Calculated properties

According to rSCAN, BaZnO2 in Cmcm ((010) in-plane biaxial strain of +3%, no out-of-plane cell relaxation) has a calculated band gap of 2.6 eV.
According to r²SCAN+D4, Cu2O3 in Fdd2 has a calculated band gap of 0.4 eV.
According to mBEEF, HfTaNbIr in F-43m has a calculated band gap of 0.0 eV.
According to SCAN0, MgZnPbSnS4 in P2/m has a calculated band gap of 1.2 eV.
At the LDA level, Zr3GeO8 in I-42m shows a calculated band gap of 4.0 eV.
At the PBEsol level, MnP-type WP in Pnma shows a calculated band gap of 0.0 eV. As measured, WP (Pnma) has a band gap of 0 eV (a metal, no gap).
According to optB86b-vdW, SbTeS2 in P1 has a calculated band gap of 0.2 eV.
According to HISS+SOC, Li3Mg2BiO6 in C2/m has a calculated band gap of 5.0 eV.
At the HSE06 level, Na2TiCl6 in P-3m1 shows a calculated band gap of 3.3 eV.
According to HSE06, ordered Zn0.5Cd0.5Te in Pmc21 has a calculated band gap of 1.8 eV.
According to revM06, Sr3SSe2 in Immm has a calculated band gap of 4.6 eV.
At the vdW-DF-C09 level, InGaS2Se in Cm (+2.25% biaxial strain in the (001) plane) shows a calculated band gap of 0.4 eV.
According to HSE06, VIr5 in P4/mmm has a calculated band gap of 0.0 eV.
At the vdW-DF-cx level, Ga3BN2P2 in P3m1 (lattice fixed to that of Al3BN2P2) shows a calculated band gap of 0.0 eV.
According to rVV10+SOC, MoPtS2Se2 in P-6m2 has a calculated band gap of 0.0 eV.
According to HSE06, ordered Zn0.5Cd0.5SnP1.5As0.5 in P1 ((001) in-plane biaxial strain of +2%, no out-of-plane cell relaxation) has a calculated band gap of 0.9 eV.
According to HISS+SOC, GaAlPBi in P3m1 (lattice fixed to that of GaAlPSb) (remark: doubtful: the gap is so narrow that the bands may be crossed or inverted) has a calculated band gap of 0.1 eV.
According to HSE06, La2Sc2AlN5 in R3m has a calculated band gap of 0.7 eV.
According to HISS, chalcopyrite CdSnP2 (shear strain of +4.5% between the [110] and [001] directions) has a calculated band gap of 1.5 eV. In the lab, unstrained CdSnP2 (I-42d) shows a band gap of 1.2 eV.
At the HSE06 level, RbAu3Si in R3m shows a calculated band gap of 0.3 eV.
At the HSE06 level, ordered NbW0.25Mo0.75 in P4/mmm shows a calculated band gap of 0.0 eV.
According to rev-vdW-DF2, antifluorite Li2Te (biaxially strained by -0.5% in the (001) plane) has a calculated band gap of 2.5 eV.
At the optB86b-vdW level, Nb8Al in Fmmm shows a calculated band gap of 0.0 eV.
At the EV93 level, monoclinic Cu2GeS3 in Cc shows a calculated band gap of 0.4 eV. When it is measured, the band gap is 1.59 eV (exciton photoluminescence).